Simulation summary

Q: What does PBEsol give for MnAgBr2 (No. 160)?
A: The electronic density of states near the Fermi level (within about 0.2 eV) is 0.494 states/eV per atom, the average Fermi velocity is 1.618 10⁵ m/s, the spin polarisation of the electronic states near the Fermi level is -80.08 % and the maximum site-projected spin moment is 3.806 μB.

Q: What does PBE give for Li8SrMgB4O12 (P2/m)?
A: The heat of formation is -2.4 eV/atom.

Task: estimate the r2SCAN result for DyLaRu6C4 (P6/mmm) (+3.6% biaxial strain in the (11-20) plane, other dimensions held).
Answer: magnetization M 0.4 Bohr magnetons per atom

Q: What does PBE0 give for CdVO3 (Cmcm)?
A: The magnetization M is 0.2 Bohr magnetons per atom.
When CdVO3 (Pnma) is measured, the net moment is 0.2 μB/atom (roughly, at 2 K, by SQUID magnetometry, on a polycrystal).